Simulation summary

Compound & Symmetry & System & Functional & Result & measured \\
\hline
CaGeO$_3$ & Cmcm, #63 & - & GGA-PBEsol & volume 10.4 Å³/atom & CaGeO3 (Pnma): volume = 10.32 Å³/atom (diffraction) \\
Ba2BiSbO6 & R-3 & - & evGW0@PBEsol & calculated band gap 2.97 eV & - \\
LaAgTe & P4/nmm & -1.5% uniaxial strain along [100] & GGA-PBEsol & density of states within about 0.2 eV of the Fermi level 0.263 states/eV per atom; energy relative to the unstrained cell 0.757 meV/atom; uniaxial stress, positive in tension -0.547 GPa & - \\
KGaO$_2$ & P6$_3$/mmc, #194 & - & AK13 & electron effective mass 0.48 m_e & - \\